Computed values

Calculations on AuGeSb (space group #198) (on the lattice of AuSnSb) with HSE06 (remark: without LO-TO splitting) yield a highest-frequency Γ mode without LO–TO splitting of 169 cm^-1.
With PBEsol, we obtain for HgPb$_3$Te$_4$ (space group #6) (remark: without LO-TO splitting) a highest-frequency Γ mode without LO–TO splitting of 127 cm^-1.
With optPBE-vdW, we obtain for ordered In$_{0.75}$Ga$_{0.25}$ (space group #221) (on the lattice of Mg3Ga) (remark: without LO-TO splitting) a highest-frequency Γ mode without LO–TO splitting of 168 cm^-1.
Calculations on Cu2HgGeS2Te2 (space group Fmm2) (-0.8% biaxial strain in the (010) plane) with r2SCAN (remark: without LO-TO splitting) yield a highest-frequency Γ mode without LO–TO splitting of 323 cm^-1.
Calculations on AgInTe2 (space group I-42d) with PBEsol (remark: without LO-TO splitting) yield a highest-frequency Γ mode without LO–TO splitting of 165 cm^-1. In experiments on it, the highest zone-centre phonon is 168 cm⁻¹ (far-infrared reflectivity).
Calculations on AgPtMg$_4$Ge$_2$ (space group #187) with PET-OMat-S (machine-learned potential) (remark: without LO-TO splitting) yield a highest-frequency Γ mode without LO–TO splitting of 303 cm^-1.
Calculations on Ba$_2$FrF$_5$ (space group #139) with r2SCAN (remark: without LO-TO splitting) yield a highest-frequency Γ mode without LO–TO splitting of 319 cm^-1.
With PBEsol, we obtain for In3Ga2P3Sb2 (space group R3m) (remark: without LO-TO splitting) a highest-frequency Γ mode without LO–TO splitting of 344 cm^-1.
Calculations on VHf$_2$C$_2$ (space group #166) with PET-OMat-S (machine-learned potential) (remark: without LO-TO splitting) yield a highest-frequency Γ mode without LO–TO splitting of 650 cm^-1.
With r2SCAN, we obtain for Nb$_5$Cu (space group #65) (remark: without LO-TO splitting) a highest-frequency Γ mode without LO–TO splitting of 221 cm^-1.
With r2SCAN, we obtain for hcp gold (remark: without LO-TO splitting) a highest-frequency Γ mode without LO–TO splitting of 134 cm^-1.
Calculations on Mo$_3$NbTa (space group #160) with HSE06 (remark: without LO-TO splitting) yield a highest-frequency Γ mode without LO–TO splitting of 253 cm^-1.